First-principles data

Measurements on CuCrS2 (R3m) find a band gap of 0.83 eV (nanostructure, UV-vis-NIR absorption). Calculations on the (11-20) surface of CuCrS2 (R3m) (6.9 Å film) with DFT-r2SCAN (remark: doubtful: the gap is so narrow that the bands may be crossed or inverted) yield a computed band gap Eg of 0.1 eV.
Calculations on an orthorhombic ordered Sn0.5Ge0.5Se(110) slab (Cmc21) (8.3-Å-thick slab) with DFT-r2SCAN yield a computed band gap Eg of 1.0 eV.
Calculations on K3Na3Sb2O8 (P2) with PW91 yield a computed band gap Eg of 2.2 eV.
Calculations on a 2D sheet of monoclinic SnPtS2Se2 (C2/m) (1-layer) with HSE06@PBE yield a computed band gap Eg of 1.5 eV.
Calculations on rhombohedral Be3CdS3Se (R3m) with HSE03 yield a computed band gap Eg of 1.4 eV.
As measured, bulk FeSi (cubic, P213) has a band gap of 0.06 eV (approximate, below 100 K; gap closes at higher temperature). With DFT-HSE06, we obtain for an ε-iron monosilicide(001) slab (P213) (6.6-Å-thick slab) a computed band gap Eg of 0.0 eV.
Calculations on hexagonal-diamond germanium with DFT-HSE06 yield a computed band gap Eg of 0.4 eV.
Calculations on the (001) surface of HfWO4 (P21/c) (7.7 Å film) with DFT (LDA) (remark: doubtful: the gap is so narrow that the bands may be crossed or inverted) yield a computed band gap Eg of 0.1 eV.
Experimentally, In0.5Ga0.5N (alloy, wurtzite, P63mc) has a band gap of 1.75 eV (film, 295 K, optical absorption). With DFT-PBE, we obtain for an orthorhombic ordered In0.5Ga0.5N(010) slab (Pmc21) (5.9-Å-thick slab) a computed band gap Eg of 0.9 eV.
Calculations on a trirutile-type lithium hexafluorotitanate(001) slab (17.8-Å-thick slab) with DFT-PBEsol yield a computed band gap Eg of 4.7 eV.
With DFT-PBEsol, we obtain for hexagonal Mg2PBr (P-6m2) a computed band gap Eg of 0.8 eV.
Calculations on orthorhombic Ti2VMoSi8 (C222) with DFT-r2SCAN yield a computed band gap Eg of 0.0 eV.
Measurements on TiRh (phase not stated) find a band gap of 0 eV (a metal, no gap). Calculations on hexagonal TiRh (P-6m2) with WC yield a computed band gap Eg of 0.0 eV.
Experiment gives bulk InGaO3 (β-Ga2O3 type, C2/m) a band gap of 3.3 eV (approximate). Calculations on a monoclinic InGaO3(100) slab (C2/m) (12.7-Å-thick slab) with DFT-PBE yield a computed band gap Eg of 1.8 eV.
Experimentally, bulk CrSb (P63/mmc) has a band gap of 0 eV (a metal, no gap). Calculations on a NiAs-type chromium monoantimonide(10-10) slab (6.8-Å-thick slab) with WC yield a computed band gap Eg of 0.0 eV.
With DFT-HSE06, we obtain for trigonal ordered Sn0.75Ge0.25S1.75Se0.25 (P3m1) a computed band gap Eg of 0.9 eV.
Calculations on the (11-20) surface of Al2PSb (R3m) (4.1 Å film) with rSCAN yield a computed band gap Eg of 2.1 eV.
With PBE0+D4, we obtain for a 2D sheet of monoclinic ordered InTe0.5Se0.25S0.25 (Pm) (layer count 2) a computed band gap Eg of 2.2 eV.
Calculations on a trigonal AuCuSb2(10-10) slab (P-3m1) (14.8-Å-thick slab) with PBE+SOC yield a computed band gap Eg of 0.0 eV.
With revTPSS, we obtain for Ruddlesden-Popper Ba2SnO4 (I4/mmm) a computed band gap Eg of 3.3 eV.
Calculations on tetragonal PdAu (P4/nmm) with DFT-PBEsol yield a computed band gap Eg of 0.0 eV.
With DFT-PBE, we obtain for a monoclinic AlBN2(010) slab (Cm) (4.0-Å-thick slab) a computed band gap Eg of 1.1 eV.
With DFT (LDA), we obtain for the (10-10) surface of VTaC2 (R-3m) (5.3 Å film) a computed band gap Eg of 0.0 eV.
Calculations on trigonal InAl2As3 (P3m1) with DFT-PBEsol yield a computed band gap Eg of 0.8 eV.